Calculated properties

Q: What does PET-OMAD-S (machine-learned potential) give for CaF2-type cobalt disilicide (ε_biax = -0.75% in the (111) plane) (remark: without LO-TO splitting)?
A: The highest zone-center phonon frequency is 346 cm⁻¹.

Task: estimate the DFT-PBEsol result for Cs2NaInF6 (Fm-3m).
Answer: volume 17.4 Å³ per atom
Experiment gives it a volume of 17.65 Å³/atom (diffraction).